[MACE-MPA-0 (machine-learned potential)] cubic LiHfPtTl in No. 216: shear modulus (VRH average) = 58.58 GPa, Young's modulus (Voigt–Reuss–Hill average) = 155.3 GPa, C11 = 190.1 GPa, C12 = 128.1 GPa, C44 = 89.56 GPa, Poisson's ratio from the Hill-averaged bulk and shear moduli = 0.326
[PBEsol] B2 rubidium iodide: shear modulus (VRH average) = 7.79 GPa, Young's modulus (Voigt–Reuss–Hill average) = 19.66 GPa, total energy with respect to the NaCl-type structure = 20.52 meV per atom, Poisson's ratio from the Hill-averaged bulk and shear moduli = 0.261, longitudinal sound speed in the polycrystalline material = 2.378 km/s [observed: RbI (Fm-3m): shear modulus = 5 GPa, Young's modulus = 13 GPa (polycrystal, 298 K), longitudinal speed of sound = 2.245 km/s (298 K); RbI (rock salt, Fm-3m): Poisson's ratio = 0.303 (298 K, Hill average of measured single-crystal constants, ultrasonic pulse)]
[PET-OMat-S (machine-learned potential)] rhombohedral PdHgF₆ in No. 148: shear modulus (VRH average) = 10.45 GPa, Young's modulus (Voigt–Reuss–Hill average) = 27.16 GPa, C11 = 32.10 GPa, C12 = 9.06 GPa, C13 = 22.47 GPa, C33 = 49.26 GPa
[PET-OMAD-S (machine-learned potential)] W2SiP in P4mm: shear modulus (VRH average) = 150.7 GPa, Young's modulus (Voigt–Reuss–Hill average) = 371.8 GPa, C11 = 368.0 GPa, C12 = 168.9 GPa, C13 = 153.1 GPa, C33 = 411.6 GPa
[PET-OMAD-S (machine-learned potential)] monoclinic Ga₂AlN₂P in No. 8: shear modulus (VRH average) = 79.97 GPa, Young's modulus (Voigt–Reuss–Hill average) = 201.1 GPa, Poisson's ratio from the Hill-averaged bulk and shear moduli = 0.257, Vickers hardness H_V from an empirical formula = 12.07 GPa, longitudinal sound speed in the polycrystalline material = 7.288 km/s, polycrystalline shear wave velocity = 4.168 km/s
[SevenNet-l3i5 (machine-learned potential)] Zr3TaC in Pm-3m: shear modulus (VRH average) = 47.81 GPa, Young's modulus (Voigt–Reuss–Hill average) = 128.8 GPa, C11 = 243.2 GPa, C12 = 88.14 GPa, C44 = 34.21 GPa, Poisson's ratio from the Hill-averaged bulk and shear moduli = 0.347
[r2SCAN] cadmium silicon phosphide chalcopyrite: shear modulus (VRH average) = 43.02 GPa, Young's modulus (Voigt–Reuss–Hill average) = 110.2 GPa, C11 = 127.9 GPa, C12 = 58.93 GPa, C13 = 67.18 GPa, C33 = 110.4 GPa
[PBEsol] tetragonal Ca₂PtH₄ in No. 139: shear modulus (VRH average) = 38.31 GPa, Young's modulus (Voigt–Reuss–Hill average) = 94.49 GPa, C11 = 108.1 GPa, C12 = 31.54 GPa, C13 = 32.88 GPa